AuCu2Al in P4/mmm, on the lattice of PdCu2Al by EAM (force field) (remark: doubtful: it relaxed to a cell whose proportions differ from the given one's by over 8%) → elastic constant C44 56.45 GPa, Poisson's ratio (Hill average) 0.361
TiMoPt4Ag2 in P-4m2, on the lattice of TiMoCo4Ag2 by DFT (PBEsol) → density of states within about 0.2 eV of the Fermi level 1.099 states/eV per atom
PdAu5Ag4 in Cmmm by PET-OMat-S (machine-learned potential) → formation energy -0.08 eV per atom
Cu3S2Se in P-4m2 by DFT (r2SCAN) → density of states within about 0.4 eV of the Fermi level 0.744 states/eV per atom
LaCdPS in R-3m, on the lattice of LaZnPS by DFT (r2SCAN) → bulk modulus 85 GPa
Ba3Ag2Bi4 in C2/m by DFT (PBEsol) (remark: without LO-TO splitting) → highest zone-center phonon frequency 144 cm⁻¹
Mg6MnAs2 in P3 by mBEEF → net magnetic moment 0.40 μB per atom
ZrFe2In in P4/mmm by DFT (r2SCAN) (remark: doubtful: it relaxed to a cell whose proportions differ from the given one's by over 8%) → formation energy 0.04 eV per atom
SrCaY4O8 in F-43m, -2.4% biaxial strain in the (001) plane, other dimensions held by DFT (r2SCAN) → mean distance to the nearest neighbour 2.255 Å, shortest distance from Sr to its first shell of neighbours 2.342 Å, longest distance from Sr to its first shell of neighbours 2.342 Å
ZrTaW in Imma by PET-OMAD-S (machine-learned potential) (remark: without LO-TO splitting) → highest zone-center phonon frequency 239 cm⁻¹
V4ZnC2As in P-6m2, +1.5% uniaxial strain along [11-20] by DFT (r2SCAN) → density of states within about 0.2 eV of the Fermi level 0.521 states/eV per atom, energy relative to the unstrained cell 2.304 meV/atom, uniaxial stress, positive in tension 4.031 GPa
Sn2CdZnSe4 in I-42m by vdW-DF2 → computed band gap 0.18 eV
HfFe4Pd in F-43m by DFT (LDA) → formation energy -0.28 eV per atom
Au6Si in R-3m by HSEsol → volume 16.8 Å³ per atom
MnIr3 in Pm-3m by DFT (PBEsol) → density of states within about 0.2 eV of the Fermi level 0.901 states/eV per atom, mean Fermi velocity 4.537 10⁵ m/s, spin polarisation near the Fermi level 45.48 %, largest spin moment on one atom 2.332 μB
Hf2W7 in P-3m1, -3% biaxial strain in the (0001) plane by DFT (PBEsol) → volume 16.0 Å³ per atom
TaZn2 in Fd-3m by hybrid DFT (HSE06) → Poisson's ratio (Hill average) 0.234, longitudinal speed of sound in a polycrystal 5.038 km/s, transverse speed of sound in a polycrystal 2.970 km/s, elastic Debye temperature 398.8 K
Mn12Si5 in R32 by DFT (r2SCAN) (remark: doubtful) → density of states within about 0.4 eV of the Fermi level 0.702 states/eV per atom, spin polarisation near the Fermi level -1.82 %, largest spin moment on one atom 2.723 μB
CrCdO2 in R-3m by DFT (r2SCAN) → volume 12.8 Å³ per atom
C16H6F4N2O2 in P21/c, at 4 GPa by HISS (remark: doubtful) → mean electron effective mass 3.98 electron masses
Co5WSi4 in P4/mmm by PET-OMat-S (machine-learned potential) → elastic constant C44 103.8 GPa, Poisson's ratio (Hill average) 0.380, longitudinal speed of sound in a polycrystal 5.779 km/s, transverse speed of sound in a polycrystal 2.546 km/s, elastic Debye temperature 382.4 K
CoNi5Al in I4mm by PBEsol+DMFT → largest lasting moment of a d shell in the paramagnet 1.208 μB, largest instantaneous moment of a d shell 1.720 μB, mass enhancement of the quasiparticles 2.499
ordered GaSe0.2S0.8 in Immm by DFT (PBEsol) → density of states within about 0.2 eV of the Fermi level 0.414 states/eV per atom
AsOF in Cc, +3% biaxial strain in the (100) plane by rVV10 → mean electron effective mass 0.76 electron masses
MnP-type WP in Pnma, -0.75% uniaxial strain along [010] by DFT (PBEsol) → density of states within about 0.2 eV of the Fermi level 0.412 states/eV per atom, energy relative to the unstrained cell 0.721 meV/atom, uniaxial stress, positive in tension -1.948 GPa
BeZn2Se2Te in P3m1 by DFT (PBEsol) → formation energy -0.57 eV per atom
AuCuZn2 in Pmmn, -2.4% biaxial strain in the (001) plane by hybrid DFT (HSE06) → volume 14.2 Å³ per atom [observed: unstrained AuCuZn2 (Fm-3m): volume 14.26 Å³/atom (diffraction)]
Hg3Zn2S2Te3 in Imm2 by hybrid DFT (HSE06) → computed smallest direct gap 0.542 eV
LiTiIrSn in F-43m, on the lattice of LiHfIrSn by PBEsol+DMFT → computed band gap 0.90 eV
CsNa2SbSe4 in I-42m, +0.8% uniaxial strain along [100] by mBEEF → hole mass (harmonic mean over directions) 3.587 m_e, energy relative to the unstrained cell -0.080 meV/atom, uniaxial stress, positive in tension 0.254 GPa
NbCo4Al3 in P4/mmm by MACE-MPA-0 (machine-learned potential) → formation energy -0.47 eV per atom
SrCu2PbSb2 in P-3m1 by PET-MAD-S 1.6 (machine-learned potential) (remark: without LO-TO splitting) → highest zone-center phonon frequency 187 cm⁻¹